Calculated properties

DFT-PBEsol predicts that LiPd2Sn [Fm-3m] has a bulk modulus of 125 GPa.

SevenNet-l3i5 (machine-learned potential) predicts that bcc iron has a bulk modulus of 103 GPa. In experiments on Fe (Im-3m), the bulk modulus is 160 GPa (approximate).

MACE-MPA-0 (machine-learned potential) gives tetragonal Ca2AlTaO6 [P4/mmm, no. 123] a bulk modulus of 180 GPa.

DFT-PBEsol gives CdZn3S3Se [P3m1] a bulk modulus of 69 GPa.

DFT-r2SCAN gives cubic antiperovskite Sr3SnO a bulk modulus of 49 GPa.

MACE-MPA-0 (machine-learned potential) gives trigonal CoAuCu [P3m1, no. 156] a bulk modulus of 144 GPa.

PET-OMAD-S (machine-learned potential) gives rhombohedral Hg2Zn3S4Se [R3m, no. 160] a bulk modulus of 65 GPa.

DFT-PBEsol predicts that trigonal KTlBr2 [P-3m1, no. 164] has a bulk modulus of 18 GPa.

MACE-MPA-0 (machine-learned potential) predicts that BaSr2Nb3O9 [P4/mmm] has a bulk modulus of 166 GPa.

PET-OMat-S (machine-learned potential) predicts that HfMoTiN3 [P3m1] has a bulk modulus of 250 GPa.

PET-OMat-S (machine-learned potential) gives tetragonal CsYV2O6 [P4/mmm, no. 123] a bulk modulus of 161 GPa.

DFT-PBE predicts that ScInO3 [R-3c] has a bulk modulus of 141 GPa.

PET-OMAD-S (machine-learned potential) predicts that tetragonal Ta3WSi4C8 [I-4m2, no. 119] has a bulk modulus of 210 GPa.

PET-OMat-S (machine-learned potential) gives orthorhombic GeMoCSn [Pmm2, no. 25] a bulk modulus of 90 GPa.

DFT-r2SCAN gives cubic perovskite strontium titanium oxide a bulk modulus of 183 GPa. As measured, SrTiO3 (Pm-3m) has a bulk modulus of 168.6 GPa (pulse-echo ultrasonics at ambient conditions).

DFT-PBE predicts that rhombohedral AgScF4 [R-3m, no. 166] has a bulk modulus of 71 GPa.

SevenNet-0 (machine-learned potential) gives Pd2SiGe [Pmc21] a bulk modulus of 123 GPa.

SevenNet-l3i5 (machine-learned potential) gives cubic Ru2FePb [Fm-3m, no. 225] a bulk modulus of 151 GPa.

DFT-PBEsol gives rock-salt germanium monoselenide a bulk modulus of 65 GPa. In the lab, GeSe (Pnma) shows a bulk modulus of 37.9 GPa.

PET-OMat-S (machine-learned potential) gives hexagonal CoBi [P6_3/mmc, no. 194] a bulk modulus of 88 GPa.

DFT (LDA) gives antifluorite magnesium germanide a bulk modulus of 57 GPa. In the lab, it shows a bulk modulus of 54.6 GPa (Voigt average from measured stiffnesses).

optB88-vdW gives Pd (palladium) a bulk modulus of 170 GPa. In the lab, it shows a bulk modulus of 180.8 GPa (300 K).

DFT-r2SCAN gives hexagonal Pt2Bi3 [P6_3/mmc, no. 194] a bulk modulus of 103 GPa.

MACE-MPA-0 (machine-learned potential) predicts that monoclinic CdPbSi2O7 [C2, no. 5] has a bulk modulus of 118 GPa.

PBEsol+D3(BJ) predicts that tetragonal Li6O2ClBr [P4/mmm, no. 123] has a bulk modulus of 58 GPa.

PET-OMat-S+D3(BJ) (machine-learned potential) predicts that monoclinic Al6Se5S [Cm, no. 8] has a bulk modulus of 28 GPa.

MACE-MPA-0 (machine-learned potential) gives Si3GeSn2 [Imm2] a bulk modulus of 63 GPa.

Stillinger-Weber (force field) gives trigonal Hg3S2Te [P3m1, no. 156] a bulk modulus of 56 GPa.

MACE-MPA-0 (machine-learned potential) predicts that PtCuAlAs [Pmn21] (remark: doubtful: it relaxed to a cell whose proportions differ from the given one's by over 8%) has a bulk modulus of 108 GPa.

MACE-MPA-0 (machine-learned potential) gives rhombohedral HfCrC2 [R-3m, no. 166] a bulk modulus of 268 GPa.

DFT-PBEsol predicts that CdFeO2 [P4/mmm] has a bulk modulus of 164 GPa.

SevenNet-l3i5 (machine-learned potential) predicts that orthorhombic PtAg4 [Immm, no. 71] has a bulk modulus of 117 GPa.